Calculated properties

orthorhombic RbAuSe (Cmcm, orthorhombic), neutral Au-on-Se antisite, +1.6% biaxial strain in the (100) plane, 24-atom supercell
functional: PBE+D3(BJ)
max. atomic spin moment m$_{s}$: 0.369 Bohr magnetons

monoclinic CdNi$_{2}$Br$_{6}$ (C2/m, monoclinic), two-dimensional structure, thickness 1 layer
functional: rev-vdW-DF2
max. atomic spin moment m$_{s}$: 1.353 Bohr magnetons

orthorhombic CrSBr (Pmmn, orthorhombic)
functional: r²SCAN
max. atomic spin moment m$_{s}$: 3.051 Bohr magnetons
measured: ordered moment 3.09 μB (for Cr, at 1.8 K, by neutron diffraction, on a powder)

rhombohedral Cr$_{2}$FeCoO$_{6}$ (R3, rhombohedral)
functional: r²SCAN
max. atomic spin moment m$_{s}$: 3.875 Bohr magnetons